DFT results

Calculations on MgSnO2 (space group P4mm, tetragonal) with MACE-MPA-0+D3(BJ) (machine-learned potential) yield a volume of 17.1 Å³ per atom.
Calculations on In2AlAs3 (space group P3m1, trigonal) with PET-MAD-S 1.6+D3(BJ) (machine-learned potential) yield a volume of 26.1 Å³ per atom.
Calculations on ordered Ge1.5Si1.5N4 (space group P31c, trigonal) (+3% biaxial strain in (0001), no Poisson relaxation) with r2SCAN (remark: doubtful) yield an energy relative to the unstrained cell of 29.59 meV/atom.
With r2SCAN, we obtain for Zr3Cu (space group Pm-3m, cubic) a volume of 19.9 Å³ per atom.
With PBE, we obtain for ordered Cd0.5Zn0.5O (space group P3m1, trigonal) (remark: doubtful: so small a gap may close between the k-points) a computed band gap of 0.09 eV.
Calculations on alpha-quartz SiO2 (space group P3221) (+2% uniaxial strain along [0001]) with Vashishta (force field) yield an energy relative to the unstrained cell of 0.984 meV/atom and a uniaxial stress, positive in tension of 1.238 GPa.
Calculations on ice VIII (H2O) ((001) in-plane biaxial strain of +0.5%) with revPBE+D3 yield a volume of 5.7 Å³ per atom. Experimentally, unstrained H2O (I41/amd) has a volume of 6.20 Å³/atom (diffraction).
Calculations on ZrNiGe2 (space group Pmn21) with PBEsol yield a volume of 15.8 Å³ per atom.